Calculations on Sr2GaSn3 in #8 with r2SCAN yield a volume of 30.1 Å3/atom.
Calculations on Zr6ZnS2 in #58 with r2SCAN yield a volume of 19.5 Å3/atom.
With r2SCAN, we obtain for Sc3Rh4Sn in #166 a volume of 16.5 Å3/atom.
With r2SCAN, we obtain for Y4NiRu3 in #139 a volume of 19.5 Å3/atom.
With r²SCAN+rVV10, we obtain for Tl2PbHfSe4 in #15 a volume of 28.0 Å3/atom. When Tl2PbHfSe4 (C2/c) is measured, the volume is 27.82 Å³/atom (296 K, diffraction).
With r2SCAN, we obtain for La2RhAuC in #123 a volume of 22.2 Å3/atom.
With r2SCAN, we obtain for Mn2Au3Al3 in P63/mcm a volume of 17.2 Å3/atom.
Calculations on Y2CoIr in #225 with r2SCAN yield a volume of 19.8 Å3/atom.